LDA run on tungsten dioxydifluoride (WO2F2) (space group Cmcm), 2D sheet, 1L finished: calculated band gap = 2.22 eV
HSE06@PBE run on alpha-PbO2-type stannic oxide (space group Pbcn) finished: calculated band gap = 2.61 eV [experiment: SnO2 (Pbcn): band gap = 3.74 eV (film, optical transmission)]
PBE0@PBE run on Cs4Te5Se (space group Cm) finished: calculated band gap = 1.65 eV
PBEsol run on zirconium digermanide (ZrGe2) (space group Cmcm), (0 0 1) surface plane, d_slab = 9.4 Å finished: calculated band gap = 0.00 eV [experiment: bulk ZrGe2 (oC12 (ZrSi2), Cmcm): band gap = 0 eV (a metal, no gap)]
PBE run on AlCu, (001) thin film, thickness ≈ 13 Å, indices referred to the ordered cell, Au substituted for the outermost Cu finished: calculated band gap = 0.00 eV
LDA run on ordered SnS1.5Se0.5 (space group Cm) finished: calculated band gap = 0.63 eV
HSE06@PBE run on monoclinic indium(II) selenide finished: calculated band gap = 1.04 eV [experiment: InSe (rhombohedral, R3m): band gap = 1.32 eV (indirect)]
PBEsol run on (0 1 0) Ag2PdO2 surface (space group Immm), d_slab = 4.6 Å finished: calculated band gap = 0.00 eV
HSE06@PBE run on (1 1 0) NaCl-type magnesium selenide surface, d_slab = 5.8 Å finished: calculated band gap = 0.97 eV [experiment: bulk MgSe (zinc blende, F-43m): band gap = 4.05 eV (300 K)]
PBEsol run on (1 1 0) chalcopyrite cadmium germanium diarsenide surface (space group I-42d), d_slab = 8.4 Å finished: calculated band gap = 0.55 eV [experiment: bulk CdGeAs2 (I-42d): band gap = 0.53 eV]
r2SCAN+rVV10 run on (1 1 0) PtSn4 surface (space group Ccce), d_slab = 11.2 Å finished: calculated band gap = 0.00 eV [experiment: bulk PtSn4 (orthorhombic PtSn4 type, Ccce): band gap = 0 eV (metallic, no gap)]
PW91 run on beta-trisilicon tetranitride (space group P63/m) finished: calculated band gap = 4.32 eV [experiment: Si3N4 (amorphous): band gap = 5.0 eV (298 K)]
HSE06@PBE run on Cs3RbBa4I12 (space group Pm) finished: calculated band gap = 4.60 eV
PBE run on dibarium silicide (Ba2Si) (space group Fm-3m), (1 1 1) surface plane, d_slab = 13.9 Å finished: calculated band gap = 0.25 eV
PBEsol run on FeB-type hafnium monosilicide (space group Pnma) finished: calculated band gap = 0.00 eV
vdW-DF-cx run on (0 0 1) Ni2AuSn surface (space group Cmcm), d_slab = 4.3 Å finished: calculated band gap = 0.00 eV
PBE+D3 run on ordered Mg0.75Cd0.25, (111) thin film, about 8 Å thick, with bismuth in place of the outermost cadmium finished: calculated band gap = 0.00 eV
GW (G0W0 from PBE) run on ordered Hf0.25Ti0.75O2 (space group Immm) finished: calculated band gap = 3.40 eV
HSE06@PBE run on (1 1 0) zircon-type BNbO4 surface, d_slab = 4.4 Å finished: calculated band gap = 4.54 eV
WC run on (1 0 0) Fe2CoNi surface (space group Pmma), d_slab = 7.0 Å finished: calculated band gap = 0.00 eV
PBEsol run on RbKW2O6 (space group Fm-3m) finished: calculated band gap = 0.00 eV
HSE06 run on SnPbO2, 2D sheet finished: calculated band gap = 3.33 eV
LDA run on 4H-SnS2 (space group P63mc), sheet, 2 layers finished: calculated band gap = 1.29 eV [experiment: bulk SnS2 (4-layer polytype, P63mc): band gap = 2.22 eV (optical absorption)]
r2SCAN+D3(BJ) run on HfZrS3Te (space group Cm), 2D sheet, number of layers: 5 (remark: doubtful: the gap is so narrow that the bands may be crossed or inverted) finished: calculated band gap = 0.04 eV